Crystal, Symmetry, System, Theory, Remark, Computed energy gap [eV], measured
K2CdCl2Br2, "I4/mmm, no. 139", lattice parameters set to Rb2CdCl2Br2 values, HSE06, -, 3.97, -
CdHgSTe, "Pmm2, no. 25", "biaxially strained by +1.6% in the (001) plane, cell otherwise fixed", HSE06, -, 0.26, -
Ba2Ag5YSe5S, "Cm, no. 8", -, HSE06, -, 1.94, -
Rb2SrCd2S4, "C2/m, no. 12", -2% (001) biaxial strain, DD-RSH-CAM, -, 3.71, -
Co3InN, Pm-3m, -, HSE12s, -, 0.00, -
ZnMoO4, "C2/c, no. 15", -, HISS, -, 5.06, "ZnMoO4 (P2/c): band gap = 3.17 eV (powder, diffuse reflectance)"
MgZnHfTiN4, "P2/m, no. 10", -, PBEsol+DMFT, -, 1.50, -
Hg2Zn3S3Te2, "R3m, no. 160", -, revPBE0, -, 0.60, -
LaAgCdAs2, "P3m1, no. 156", -, HSE06, -, 1.07, -
K2H2IBr3, "P3m1, no. 156", -, PBEsol, -, 4.08, -
M-YTaO4, C2/c, "+3% uniaxial strain along [100], other dimensions held", LDA, -, 4.11, "unstrained YTaO4 (C2/c): optical gap = 5.0 eV (single crystal, absorption edge from Tauc plots of polarized transmittance)"
Cd2HgBe2Se5, "R3m, no. 160", lattice parameters set to Cd2HgBe2S5 values, PBEsol, -, 0.67, -
Ca6SnO8, "Fm-3m, no. 225", at 4.5 GPa, TPSSh, -, 4.61, -
FeGa2Se4, "I-4, no. 82", -, HSE06, doubtful, 1.78, -
Fr2CuAgTiS4, "C222, no. 21", "uniaxially strained by +2% along [010], zero transverse strain", Hartree-Fock, -, 8.70, -
Hf2SiGe, "Amm2, no. 38", -, LAK, -, 0.00, -